Computed values

tetragonal AlBiPd4Y4 in P4/m, #83 by PW91 → density of states within about 0.2 eV of the Fermi energy 0.570 states/eV per atom
trigonal ordered HfS1.25Se0.25Te0.5 in P3m1, #156, at 2 GPa by r²SCAN+D3(BJ) → density of states within about 0.4 eV of the Fermi energy 0.296 states/eV per atom
rhombohedral CdF6Sn in R-3, #148, +3% biaxial strain in the (0001) plane by PET-MAD-S 1.6 (machine-learned potential) (remark: doubtful: it relaxed to a cell whose proportions differ from the given one's by over 8%) → volume 15.5 Å^3/atom; vs measured: unstrained CdF6Sn (R-3): volume 15.06 Å³/atom (diffraction)
HfZrNbN3 in I4mm, +3% biaxial strain in the (001) plane by DFT (PBEsol) (remark: doubtful) → longest Zr bond length in the first coordination shell 2.306 angstrom